Calculated properties

According to r2SCAN0, FeS6F2 in P-1, #2 (ferromagnetic (010) sheets with alternating magnetization) has a net magnetic moment μ of 0.00 μB per atom.
According to r2SCAN+D3(BJ), NbTe2 in Pa-3, #205 has a ρ of 7.228 g/cm^3, an average nearest-neighbor distance of 2.813 Å, a lattice parameter a of 6.839 Å and a shortest Nb–X distance (X any atom) of 2.813 Å. In the lab, NbTe2 (hexagonal) shows a density of 7.62 g/cm³.
According to r2SCAN, LiCa4TaNb2O12 in I4/mmm has a CBM effective mass of 0.77 m_0.
According to HSE06, Ir4La2Mg3Ca in C222, #21 (remark: doubtful: it includes the strain energy of another functional's geometry) has an enthalpy of formation of -0.44 eV atom⁻¹.
At the PET-OMat-S (machine-learned potential) level, Ni3PdPtMn5 in Amm2, #38 shows a volume of 13.5 Å³ per atom.
At the LDA level, C7H11NO4 in P2_1, #4 (pressurized to 2 GPa) shows a calculated minimum direct energy gap of 4.331 eV.
At the PBEsol level, AlCuS2 in P4_2/m, #84 (in the unit cell of CuAlSe2) shows a calculated minimum direct energy gap of 3.279 eV. In experiments on unstrained AlCuS2 (chalcopyrite, I-42d), the band gap is 3.49 eV.
According to PBEsol, Hf3Ge2 in P4/mbm, #127 ((001)-plane biaxial strain: -3.6%) has a volume of 17.6 Å³ per atom.
At the HLE17 level, TlBiF6 in Fm-3m, #225 (uniaxially strained by -2.4% along [001]) shows a calculated bandgap energy of 3.00 eV.
According to HSE06, AgGaSe2 in P42/m (on the lattice of AgAlSe2) has a bulk modulus K of 7 GPa. Experiment gives unstrained AgGaSe2 (chalcopyrite, I-42d) a bulk modulus of 59.8 GPa.
At the BEEF-vdW level, Co4RuZr in F-43m, #216 (+2% biaxial strain parallel to (001), zero out-of-plane strain) shows a net magnetic moment μ of 1.10 μB per atom.
At the PET-OMat-S (machine-learned potential) level, AgFe4Hf in F-43m, #216 shows an enthalpy of formation of -0.06 eV atom⁻¹.
According to PBEsol, Ba2SrFeS6 in I4/m has a ρ of 4.172 g/cm^3, an average nearest-neighbor distance of 2.491 Å, a lattice parameter a of 6.945 Å, a cell parameter along the c axis of 10.08 Å and a S-site bond distance averaged over the first neighbor shell of 2.243 Å.
At the HSE06 level, CoMoAs2 in P63/mmc shows a bulk modulus K of 195 GPa.
At the r2SCAN level, Be2Cd3STe4 in Cm, #8 shows a calculated bandgap energy of 1.61 eV.
At the PBEsol level, Ni3IrTa3Si5 in R3m, #160 shows a ρ of 9.715 g/cm^3, an average nearest-neighbor distance of 2.368 Å, a lattice parameter a of 3.901 Å, a cell parameter along the c axis of 40.92 Å and a mean Ta-site bond distance (CN = 10) of 2.713 Å.
At the HSE06 level, BiNaKFr in P-3m1, #164 shows an elastic stiffness c33 of 8.05 GPa, an elastic stiffness c44 of 6.76 GPa, a Poisson's ratio (Voigt–Reuss–Hill average) of 0.220, a longitudinal sound velocity v_l (polycrystalline) of 1.983 km s⁻¹, a transverse elastic wave velocity in the polycrystal of 1.189 km s⁻¹ and an elastic Debye temperature θ_D of 109.3 K.
According to MACE-MPA-0 (machine-learned potential), HgPb4Te5 in C2/m, #12 has an enthalpy of formation of -0.34 eV atom⁻¹.
At the vdW-DF3-opt2 level, Au5Mg2P2 in P4/mmm, #123 (remark: doubtful: it includes the strain energy of another functional's geometry) shows an enthalpy of formation of -0.14 eV atom⁻¹.
At the r2SCAN level, Mg6SnSiNF in F-43m (-1.6% uniaxial strain along [111]) shows a volume of 16.3 Å³ per atom.
At the HSE06 level, Al2CdO4 in Imma, #74 shows a calculated bandgap energy of 3.88 eV.
At the PBEsol level, anti-CdCl2-type Cs2O ((0001)-plane biaxial strain: +1.5%) shows a volume of 34.4 Å³ per atom. Measurements on unstrained Cs2O (R-3m) find a volume of 33.10 Å³/atom (diffraction).
According to GW (G₀W₀@PBEsol), LaF3 in P6_3/mmc, #194 (uniaxially strained by +1% along [0001]) has an optical absorption threshold at 10 per micron of 11.04 eV, a reflectivity at 589 nm of 5.053 %, a refractive index at 589 nm of 1.580, an optical constant k at λ = 589 nm of 0.000, a refractive index at 193 nm of 1.655 and an optical constant k at λ = 193 nm of 0.000. Experimentally, unstrained LaF3 (P-3c1) has a refractive index of 1.6 (approximate).
According to HSE06+D3(BJ), Bi2Sb2Se3Te3 in R3m (R3m order with 0% unlike pairs) (remark: doubtful: it includes the strain energy of another functional's geometry) has an energy per atom referenced to the R-3m-ordered phase with 0% unlike pairs of 3.756 meV per atom.